| Formula | Symmetry | Case | Functional | Remark | Result | lab value |
|---|---|---|---|---|---|---|
| In2Al2NAs3 | Pmm2 | -1% uniaxial strain along [001] | r²SCAN | - | V/N 21.6 Å^3/atom | - |
| CsUAuS3 | Cmcm | - | r²SCAN | doubtful: the cell isn't fully relaxed | calculated bandgap energy 0.06 eV | - |
| TiMnFe2Ir2Al2 | No. 115 | P-4m2 ordered phase, 67% dissimilar pairs | PBEsol+DMFT | - | largest persistent d-electron local moment in the paramagnet 3.210 μB; largest equal-time local magnetic moment of any d shell 3.446 μB | - |
| Mo4AgGeC2 | No. 187 | - | rev-vdW-DF2 | - | calculated bandgap energy 0.00 eV | - |
| Au3Cu7 | No. 12 | - | PBEsol | without LO-TO splitting | top zone-centre optical mode 220 cm⁻¹ | - |
| Ti3GaN2 | P63/mmc | at 7.5 GPa | r2SCAN+SOC | - | density of states N(E) averaged over approximately EF ± 0.4 eV 0.452 states/eV per atom | - |
| MgCu2ZnO4 | No. 25 | - | HSE06 | doubtful: it includes the strain energy of another functional's geometry | formation energy per atom -1.11 eV/atom | - |
| PbGe8Si3 | P3m1 | - | LDA | - | calculated bandgap energy 0.00 eV | - |
| Al2Cu | No. 139 | - | EAM (force field) | - | V/N 13.4 Å^3/atom | Al2Cu (I4/mcm): volume 14.96 Å³/atom (diffraction) |
| KAlSe2 | No. 122 | pressure: 4 GPa | GLLB-SC | - | calculated direct band gap 5.009 eV | - |
| CSi5 | No. 155 | - | PET-OMat-S (machine-learned potential) | - | incompressibility 104 GPa | - |
| V3Se4 | No. 2 | +1.5% uniaxial deformation along [100] | r²SCAN | - | magnetization M 0.00 μ_B/atom | - |
| Mg2Hg2SSe3 | R3m | - | PET-OMAD-S (machine-learned potential) | - | V/N 26.5 Å^3/atom | - |
| CsMnCoCl6 | No. 149 | - | PBEsol | - | formation energy per atom -1.13 eV/atom | - |
| Mn4HgGaC2 | P-6m2 | spins ferromagnetic | PBEsol | - | formation energy per atom -0.08 eV/atom | - |
| monoclinic SrAl2O4 | - | - | HSE06 | - | calculated bandgap energy 5.96 eV | band gap 6.5 eV |
| WCr2PtN | No. 123 | - | WC | - | density of states N(E) averaged over approximately EF ± 0.4 eV 0.880 states/eV per atom; maximum local spin moment 1.787 μB | - |
| HgAsSb | No. 156 | (0001) plane strained biaxially by +2% | MS2 | - | V/N 24.5 Å^3/atom | - |
| Fe7Pt2Co5 | No. 123 | pressure: 3 GPa | r²SCAN | - | calculated bandgap energy 0.00 eV | - |
| wurtzite-stannite Ag2HgSnSe4 | - | +2% uniaxial deformation along [001] | SOGGA | - | V/N 27.1 Å^3/atom | unstrained Ag2HgSnSe4 (Pmn21): volume 27.13 Å³/atom (diffraction) |
| VRuCoPt | Pmmm | - | r²SCAN | - | calculated bandgap energy 0.00 eV | - |
| Ag2MnSiSe4 | No. 82 | at the lattice parameters of Na2MnSiSe4 | r2SCANh | - | magnetization M 0.00 μ_B/atom | - |
| Ca8Mg5Zn | No. 65 | pressure: 2 GPa | r²SCAN | - | distance from Zn to its farthest first-shell neighbor 3.221 Å; ΔV/V -6.865 % | - |
| C2CuN2Se2 | C2/m | - | HSE06+D3(BJ) | doubtful: it includes the strain energy of another functional's geometry | formation energy per atom 0.51 eV/atom | - |
| Pd2Pb3 | P63/mmc | - | r²SCAN | - | density of states N(E) averaged over approximately EF ± 0.2 eV 0.375 states/eV per atom; GH 21.31 GPa; E_VRH 58.59 GPa; elastic modulus C11 97.81 GPa; elastic modulus C12 64.37 GPa; elastic modulus C13 67.36 GPa | - |
| Co3N | No. 182 | (11-20) plane strained biaxially by -1% | r²SCAN | - | density of states N(E) averaged over approximately EF ± 0.2 eV 0.921 states/eV per atom; spin polarization ratio near the Fermi energy -65.68 %; maximum local spin moment 1.302 μB | - |
| CaLiGa3 | No. 119 | -4.5% uniaxial deformation along [100] | LDA (VWN) | - | density of states N(E) averaged over approximately EF ± 0.2 eV 0.361 states/eV per atom | - |
| TaCo | No. 71 | - | vdW-DF-C09 | - | calculated bandgap energy 0.00 eV | - |
| Zr7TaSi8 | No. 8 | - | PET-OMAD-S (machine-learned potential) | - | GH 91.90 GPa; E_VRH 226.7 GPa; νH 0.233; aggregate compressional wave velocity VP 6.427 km/s; polycrystalline shear wave velocity 3.791 km/s; θD^el 486.9 K | - |
| Sc4MoIr3 | No. 139 | - | HSE06 | - | calculated bandgap energy 0.00 eV | - |
| NiCuAl2 | No. 67 | - | HSEsol+SOC | - | V/N 12.3 Å^3/atom | - |
| TaMnNiRh | No. 119 | at the lattice parameters of TaMnIrRh | PBEsol | - | average nearest-neighbour interatomic distance 2.697 Å; average distance from the Ni site to its 12 nearest neighbors 2.718 Å | - |